HSE06 hybrid DFT gives ordered Ag2Te0.5S0.5 in #74 a calculated energy band gap of 0.00 eV.
r2SCAN meta-GGA predicts that VMg2Y3S8 in #166 has a calculated energy band gap of 0.70 eV.
r2SCAN meta-GGA predicts that CuTiGe in #62 has a CIE 1976 lightness of 75, an a* of 2, a b* of 1 and a colour coordinate C* (CIELAB) of 2.
r2SCAN meta-GGA predicts that La2Ru3Ir in R-3m has a calculated energy band gap of 0.00 eV.
r2SCAN+rVV10 gives NH4NaSO4·2H2O in #19 a principal component of the electric field gradient at the sodium site of 0.65 ×10²¹ V/m², a quadrupole asymmetry parameter for sodium of 0.81, an absolute value of eQV_zz/h at the sodium nucleus of 1.64 MHz, a highest NQR transition frequency for Na of 0.903 MHz, a principal component of the electric field gradient at the nitrogen site of 0.132 ×10²¹ V/m² and a quadrupole asymmetry parameter for nitrogen of 0.80.
r2SCAN + SOC predicts that NH4ScAs2O7 in #14 has a hole-band spin splitting of 0.00 meV, a linear-in-k valence-band spin-splitting parameter of 0.00 eV Å, a magnitude of the conduction-band spin splitting of 0.00 meV and a spin-splitting coefficient α for conduction electrons of 0.00 eV Å.
HSE06 hybrid DFT predicts that RbCeTe4 in P4/nbm has a calculated energy band gap of 1.00 eV.
r2SCAN meta-GGA predicts that Ni6CoHf2 in #12 has a density of states at the Fermi level with spin-orbit coupling of 0.79 per eV per atom and an E_coh (SOC) of 5.28 eV/atom.
r2SCAN meta-GGA gives PbBeSiO4 in Cm a mean atomic volume of 12.7 Å3/atom.
r2SCAN+rVV10 predicts that Rb2TlMg2Br7 in I4/mmm has a m* of holes parallel to the (001) plane of 2.9 mₑ and a c-axis hole mass m_h,c of 16 mₑ.
r2SCAN+rVV10 predicts that SnLa6S5 in #12 has a ħω_p (intraband, unscreened) of 3.39 eV, a minimum unscreened plasma energy over polarizations of 3.20 eV, an energy of the lowest plasmon mode of 11.70 eV, a localized surface plasmon resonance quality factor −ε_1/ε_2 at 633 nm of 0.01, a solar absorptance of an opaque sample of 55 % and a visible light transmittance of a 10 nm film of 59 %.
r2SCAN+U gives MnSn2F11 in C2 an enthalpy of formation of -2.61 eV/atom.
r2SCAN meta-GGA gives TiPd8Cu2 in C2/m an occupation n_3d per Ti atom of 2.6, a mean energy of the filled titanium 3d states measured from the Fermi level of -2.71 eV, an occupation n_4d per Pd atom of 9.3, a mean energy of the filled palladium 4d states measured from the Fermi level of -2.80 eV, an occupation n_3d per Cu atom of 9.8 and a mean energy of the filled copper 3d states measured from the Fermi level of -2.15 eV.
r2SCAN+rVV10 gives SnNp3K3S8 in #166 a calculated energy band gap of 0.00 eV.
r2SCAN meta-GGA gives Au6NbTi in #12 a mean Ti Bader volume of 10.2 Å3, a mean Nb Bader volume of 13.4 Å3 and a mean Au Bader volume of 19.0 Å3.
HSE06 hybrid DFT predicts that SbSeI (antimony selenoiodide) in #11 has a calculated min. direct gap of 1.75 eV, a calculated SOC-corrected band gap of 1.27 eV and a calculated lowest direct energy gap with spin–orbit effects of 1.50 eV. Experiment gives SbSeI (Pnma) a band gap of 1.66 eV.